Compound; Space group; Theory; Remark; net magnetization [Bohr magnetons per atom]; expt.
Ni2MnGa; Fm-3m; LDA; -; 0.95; saturation moment per atom 1.04 μB
orthoferrite YbFeO3; Pnma; PBE+D3; -; 0.73; saturation moment per atom 0.009 μB (orthoferrite, in a saturating field, weak ferromagnetic moment of canted antiferromagnet)
rutile MnF2; P42/mnm; SCAN; in its own antiferromagnetic order; 0.00; -
cubic Laves phase Ru2La; -; optB86b-vdW; -; 0.00; -
cubic perovskite MnTlCl3; Pm-3m, No. 221; revTPSS; in its own antiferromagnetic order; 0.00; -
C15 ZrMo2; Fd-3m; BLYP; -; 0.00; -
perovskite TiYO3; Pnma, No. 62; PBEsol; -; 0.20; saturation moment per atom 0.168 μB (orthorhombic GdFeO3-type perovskite, single crystal, 5 K, SQUID magnetometry)
Ti5Si3; P63/mcm; revTPSS; -; 0.00; -
rocksalt TiN; Fm-3m, No. 225; AM05; -; 0.00; -
platinum boride Pt2B; P63/mmc, No. 194; optB88-vdW; -; 0.00; -
TiOCl; Pmmn, No. 59; RPBE; "it relaxed far from the starting structure; in its own antiferromagnetic order"; 0.00; -
MnP-type IrSi; -; SCAN; -; 0.00; -
chromium fluoride CrF3; R-3c, No. 167; rVV10; in its own antiferromagnetic order; 0.00; -
LuFe2O4; R-3m; r2SCAN; in its own antiferromagnetic order; 0.00; saturation moment per atom 0.4143 μB (charge-ordered layered rhombohedral-derived, magnetisation)
L12 PtFe3; -; r2SCAN; -; 2.34; saturation moment per atom 2.2 μB (Cu3Au (L1_2) type, ordered, extrapolated to 0 K, magnetization)
Heusler SnMnRh2; -; revPBE+D3; in its own antiferromagnetic order; 0.00; saturation moment per atom 0.775 μB (Heusler, 5 K)